When SrLi$_{6}$F$_{8}$ (R-3) is calculated with LAK, the calculated bandgap is 8.28 eV. We ran TASK on Hg3ZnSTe3 (R3m) and found that its calculated minimum direct band gap is 0.537 eV. We ran PBEsol on CsCl-type baria and found that its electron effective mass m* is 0.42 mₑ. In the lab, BaO (phase not stated) shows an electron mass of 0.59 m_e (600 K, Hall mobility). When C$_{10}$H$_{8}$BCl$_{2}$N$_{2}$ (P-1) (at a pressure of 1 GPa) is calculated with HSE06+D3, the lattice parameter a is 6.766 Å, the b lattice parameter is 8.519 Å, the cell length c is 9.103 Å, the calculated density is 1.651 g/cm3, the average nearest-neighbor distance is 1.217 Å and the distance from nitrogen to the closest atom in its first coordination shell is 1.347 Å. Measurements on C10H8BCl2N2 (P-1) find a = 6.899, b = 8.749, c = 9.278 Å (100 K, X-ray diffraction, on the paper's own axes). We ran LDA on Ca$_{2}$SnGeO$_{6}$ (I4/m) and found that its V/N is 11.1 Å³/atom. When CdPt$_{5}$Pd$_{2}$ (I4/mmm) (under +5.4% shear between [001] and [100]) is calculated with r2SCAN+D3(BJ), the mean density of states in a window of roughly ±0.2 eV centred on E$_{F}$ is 1.043 states/eV per atom and the shearing stress (τ) is 4.667 GPa. When Ta$_{4}$RuFe$_{3}$ (P4/mmm) is calculated with r2SCAN, the calculated bandgap is 0.00 eV. When Sr2Ag2PtO2Se2 (I4/mmm) is calculated with HSE06 (remark: doubtful), the calculated minimum direct band gap is 0.545 eV. We ran PBEsol on Cs2SeO3 (P321) (remark: doubtful) and found that its electron effective mass m* is 2.15 mₑ. When Cs$_{2}$FeF$_{5}$ (P4/mmm) is calculated with LDA (remark: doubtful: it includes the strain energy of another functional's geometry), the E$_{form}$ is -2.86 eV/atom. When MgV$_{2}$O$_{4}$ (Cmcm) (spins antiparallel between neighbouring (010) planes) is calculated with HSE06, the maximum site-projected spin moment is 1.594 μ_B. Experimentally, MgV2O4 (tetragonally distorted spinel, I-4m2) has an ordered moment of 0.47 μB (for V, neutron diffraction). When D019 MoIr$_{3}$ (-1.5% (0001) biaxial strain, out-of-plane dimension fixed) is calculated with r2SCAN, the mean in-plane stress (negative in compression) is -14.25 GPa. When 2H-copper aluminum dioxide (P6$_{3}$/mmc) (ε$_{biax}$ = +1.5% in the (10-10) plane) is calculated with AM05, the elastic strain energy is 6.286 meV per atom and the mean in-plane stress (negative in compression) is 6.524 GPa. When TiS3 (P21/m) (+3.6% shear strain between [100] and [010]) is calculated with LDA (remark: doubtful: the gap is so narrow that the bands may be crossed or inverted), the calculated minimum direct band gap is 0.125 eV. In experiments on unstrained TiS3 (P21/m), the band gap is 1.0 eV. When Zr$_{4}$HfTaMo$_{2}$C$_{8}$ (C2/m) (ε$_{biax}$ = -2% in the (001) plane) is calculated with PET-OMat-S (machine-learned potential), the V/N is 11.6 Å³/atom. We ran r2SCAN+SOC on BiVF$_{6}$ (Fm-3m) and found that its total magnetic moment per atom is 0.25 μB per atom. We ran LDA on ordered NbAl$_{0.5}$Ga$_{0.5}$ (C2/c) and found that its mean density of states in a window of roughly ±0.4 eV centred on E$_{F}$ is 0.371 states/eV per atom. When CoPd$_{7}$ (Fm-3m) (fixed CoFe$_{7}$ cell) is calculated with r2SCAN, the second-order elastic constant C$_{44}$ is 211.5 GPa, the maximum site-projected spin moment is 2.199 μ_B, the VRH Poisson's ratio is 0.368, the polycrystalline P-wave velocity is 6.906 km s⁻¹, the transverse acoustic velocity v$_{T}$ in polycrystalline form is 3.157 km s⁻¹ and the elastic-constant Debye temperature T$_{D}$ is 463.6 K. We ran PBEsol on Ba$_{2}$AuP (R3m) (remark: without LO-TO splitting) and found that its highest Γ-point phonon frequency is 202 cm^-1. When Fe2MnPd (Fm-3m) (at 10 GPa) is calculated with MS-PBEl (remark: doubtful: the cell isn't fully relaxed), the total magnetic moment per atom is 2.29 μB per atom. We ran WC on Ca$_{2}$ZrO$_{4}$ (I4/mmm) and found that its calculated bandgap is 2.95 eV. When BaMgCo$_{5}$P$_{2}$ (P4/mmm) is calculated with PBEsol, the V/N is 14.8 Å³/atom. When MgPtPd2 (P4/mmm) is calculated with PBEsol, the frequency of the lowest Γ-point optical mode (negative values denote imaginary frequencies) is 129.8 cm^-1. When HfFe$_{2}$Sn$_{3}$ (Cmmm) is calculated with PET-OMat-S (machine-learned potential), the frequency of the lowest Γ-point optical mode (negative values denote imaginary frequencies) is 35.64 cm^-1. We ran SCAN+rVV10 on Ti2AuAg (Pmma) (remark: doubtful: it includes the strain energy of another functional's geometry) and found that its E$_{form}$ is -0.38 eV/atom. We ran optPBE-vdW on Sc2IrCo (P4/mmm) (P4/mmm order with 67% unlike pairs) and found that its total magnetic moment per atom is 0.06 μB per atom. When CuZnS2O8 (C2/m) is calculated with PBEsol, the calculated bandgap is 0.00 eV. When L12 VPd$_{3}$ (ε$_{biax}$ = +0.5% in the (001) plane) is calculated with rSCAN (remark: doubtful: the cells may be in different spin or electronic states, so their differences needn't come from the stated change), the total magnetic moment per atom is 0.36 μB per atom. We ran r2SCAN on N-diniobium pentoxide (C2/m) (ε$_{biax}$ = +2% in the (001) plane) and found that its electron effective mass m* is 0.85 mₑ. Measurements on unstrained Nb2O5 (phase not stated) find an electron mass of 3 m_e (density-of-states). We ran r2SCAN+rVV10 on C$_{3}$H$_{6}$CrN$_{2}$O$_{6}$ (P2$_{1}$/m) (remark: doubtful) and found that its hole effective mass (harmonic mean over directions) is 5.293 mₑ. When MnPtPd2 (P4/mmm) is calculated with SevenNet-l3i5 (machine-learned potential), the V/N is 15.2 Å³/atom. When Nb$_{3}$V$_{3}$Fe$_{2}$ (Fmmm) (ordered Fmmm structure with 75% unlike-atom pairs) is calculated with SCAN+rVV10, the mean density of states in a window of roughly ±0.2 eV centred on E$_{F}$ is 0.589 states/eV per atom.